First-principles data

- tetragonal Hf2Ge (space group I4/mcm), +0.5% [110] uniaxial strain: hybrid DFT (HSE06) average volume per atom 19 Å³/atom
- 2H-CuYO2, +0.5% biaxial strain parallel to (0001): TM average volume per atom 15 Å³/atom
- trigonal Zn2BeSe3 (space group P3m1), under 1 GPa: hybrid DFT (HSE06) average volume per atom 21 Å³/atom
- cubic VK3Se4 (space group I-43m): hybrid DFT (HSE06) average volume per atom 32 Å³/atom
- cubic HgSrKP (space group F-43m): DFT (PBEsol) average volume per atom 27 Å³/atom
- tetragonal RhFeHf2 (space group P4/mmm): DFT (PBEsol) average volume per atom 16 Å³/atom
- rutile TiO2 (space group P42/mnm): TM average volume per atom 11 Å³/atom [measured: volume 10.39 Å³/atom (300 K, diffraction)]
- tetragonal RhCaSi5 (space group P4/mmm): hybrid DFT (HSE06) average volume per atom 17 Å³/atom
- monoclinic InBiS3 (space group P2_1/m): DFT (PBEsol) average volume per atom 25 Å³/atom
- orthorhombic SnTlCsCl5Br (space group Imm2): r2SCANh average volume per atom 31 Å³/atom
- tetragonal Al2CS (space group P-4m2), under 1.5 GPa: PET-OMat-S (machine-learned potential) average volume per atom 15 Å³/atom
- monoclinic MoLuO4I (space group C2/m): hybrid DFT (HSE06) average volume per atom 19 Å³/atom
- rhombohedral GaZn3ScO6 (space group R3m): DFT (PBEsol) average volume per atom 11 Å³/atom
- triclinic WScMg2S5O (space group P1): hybrid DFT (HSE06) average volume per atom 18 Å³/atom
- rhombohedral AlCdPSe (space group R3m): DFT (PBEsol) average volume per atom 24 Å³/atom
- V4AuSiC2 (space group P-6m2): r2SCAN+SOC average volume per atom 12 Å³/atom
- Li2ZnBr3Cl (space group Cm): SG4 average volume per atom 26 Å³/atom
- CsKSe (space group P4/nmm): PET-OMAD-S (machine-learned potential) average volume per atom 38 Å³/atom
- rhombohedral AlGa7N8 (space group R3m): DFT (PBEsol) average volume per atom 11 Å³/atom
- A15 GaV3 (space group Pm-3n): SCAN average volume per atom 13 Å³/atom
- cubic RuV2Ti (space group F-43m), under 3 GPa: AM05 average volume per atom 13 Å³/atom
- monoclinic SnCaBa2Se3S (space group Pm): DFT (r2SCAN) average volume per atom 31 Å³/atom
- HfNiGe2 (space group P4/nmm): DFT (PBEsol) average volume per atom 15 Å³/atom
- CsAgO2 (space group C2/c): DFT (r2SCAN) average volume per atom 25 Å³/atom